| compound | symmetry | system | method | remark | result | experimental value |
|---|---|---|---|---|---|---|
| zinc blende BAs | - | - | r2SCAN+rVV10 | - | harmonic mean of the directional hole effective masses 0.218 m_0 | - |
| Cs2HfCl6 | Fm-3m | - | HSE06@PBE | - | computed minimum vertical band gap 5.813 eV | optical gap 5.6 eV (powder, photoluminescence excitation maximum of the intrinsic 375 nm emission) |
| trigonal Pt$_{3}$S$_{4}$Se$_{2}$ | P-3m1, no. 164 | - | PBE+D3(BJ) | - | mass per unit volume 8.915 g/cm^3; average nearest-neighbour interatomic distance 2.431 angstrom; lattice constant a 3.642 angstrom; unit-cell parameter c 14.13 angstrom; average distance from the Pt site to its 6 nearest neighbors 2.438 angstrom | - |
| rhombohedral TiZrC | R3m, no. 160 | - | SCAN | - | mean density of states in a window of roughly ±0.2 eV centred on E$_{F}$ 0.571 states/eV per atom; mean Fermi speed 3.278 10⁵ m/s | - |
| monoclinic InScYN$_{3}$ | Cm, no. 8 | under +3% shear between [001] and [010] | DFT (r2SCAN) | - | m$_{e}$* 0.39 m_0 | - |
| orthorhombic NiMnCl$_{4}$ | Cmmm, no. 65 | under +2.25% shear between [001] and [010] | hybrid DFT (HSE06) | - | magnetic moment per atom 0.50 Bohr magnetons per atom | - |
| monoclinic Sn$_{2}$GeSi$_{5}$ | Pm, no. 6 | - | SevenNet-l3i5 (machine-learned potential) | - | polycrystalline shear modulus in the Voigt-Reuss-Hill approximation 31.12 GPa; VRH-averaged elastic modulus E 81.39 GPa; Voigt-Reuss-Hill Poisson ratio ν$_{VRH}$ 0.308; empirical Vickers hardness estimate 4.699 GPa; longitudinal sound speed in the polycrystalline material 5.386 km s⁻¹; v$_{t}$ (polycrystal) 2.839 km s⁻¹ | - |
| trigonal ZnCdMgO$_{3}$ | P3m1, no. 156 | -0.75% [1-100] uniaxial strain | PBE+D3(BJ) | - | m$_{e}$* 0.19 m_0 | - |
| Zn2FeSi | Fm-3m | at 12 GPa | DFT (r2SCAN) | doubtful | mean Fermi speed 5.453 10⁵ m/s | - |
| orthorhombic InB$_{7}$N$_{8}$ | Amm2, no. 38 | - | DFT (PBE) | - | computed minimum vertical band gap 0.997 eV | - |
| rutile SnO2 | P42/mnm | +1.5% shear strain between [100] and [001] | HSE06@PBE | - | computed E$_{g}$ 2.38 eV | unstrained SnO2 (P42/mnm): band gap 3.6 eV (300 K, optical) |
| Cd4BeZnSe2Te4 | P3m1 | - | DFT (PBE) | - | harmonic mean of the directional hole effective masses 0.243 m_0 | - |
| PdAgAl4 | R-3m | at 7.5 GPa | DFT (PBE) | - | volume per atom 17.0 Å³/atom | - |
| ScGa3O6 | Cm | - | SCAN | doubtful: it includes the strain energy of another functional's geometry | heat of formation -2.47 eV atom⁻¹ | - |
| pyrite-type MgTe$_{2}$ | - | +3% equibiaxial strain in (111), other strain components zero | DFT (PBEsol) | doubtful | ε$_{∞}$ (isotropic average) 10.55; static refractive index n(0) averaged over directions 3.248 | - |
| monoclinic AgHgPd$_{2}$ | C2/m, no. 12 | (010)-plane biaxial strain: +2% | DFT (PBE) | - | lattice constant a 9.536 angstrom; length of lattice vector b 2.924 angstrom; unit-cell parameter c 5.143 angstrom; mass per unit volume 12.30 g/cm^3; average nearest-neighbour interatomic distance 2.878 angstrom; shortest Ag nearest-neighbour distance 2.883 angstrom | - |
| trigonal In$_{2}$GaP$_{2}$Bi | P3m1, no. 156 | (0001)-plane biaxial strain: -1.5% | MS2 | - | mean density of states in a window of roughly ±0.2 eV centred on E$_{F}$ 0.030 states/eV per atom | - |
| WPCl | P-6m2 | - | DFT-LDA | - | mean density of states in a window of roughly ±0.2 eV centred on E$_{F}$ 0.652 states/eV per atom | - |
| Au2ZnSnS4 | I-42m | - | MACE-MPA-0 (machine-learned potential) | - | volume per atom 23.2 Å³/atom | - |
| trigonal AlB$_{3}$N$_{3}$Sb | P3m1, no. 156 | - | PBE+D3(BJ) | - | mass per unit volume 4.830 g/cm^3; average nearest-neighbour interatomic distance 1.759 angstrom; lattice constant a 2.691 angstrom; unit-cell parameter c 12.24 angstrom; mean first-shell distance at the Sb site 2.393 angstrom | - |
| Nb4TiC2N3 | P-6m2 | - | DFT (PBE) | - | mass per unit volume 7.312 g/cm^3; average nearest-neighbour interatomic distance 2.215 angstrom; lattice constant a 2.994 angstrom; unit-cell parameter c 14.20 angstrom; average distance from the Ti site to its 6 nearest neighbors 2.231 angstrom | - |
| Ga2AsSb | Pmn21 | - | DFT (PBEsol) | - | min. optical phonon freq. at Γ (imag. as negative) 49.08 cm-1 | - |
| orthorhombic TiGeO$_{4}$ | Cmmm, no. 65 | - | WC | - | computed minimum vertical band gap 1.149 eV | - |
| trigonal ZnMgO$_{2}$ | P3m1, no. 156 | +1.6% [0001] uniaxial strain | HSE06@PBE | - | computed E$_{g}$ 3.42 eV | Mg0.5Zn0.5O (alloy): band gap 4.5 eV (film, metastable solid solution) |